We ran LDA on kotulskite (PdTe) (P63/mmc) (-1.2% uniaxial strain along [1-100]) and found that its volume is 20.4 Å³ per atom. In the lab, unstrained PdTe (P63/mmc) shows a volume of 21.17 Å³/atom (diffraction).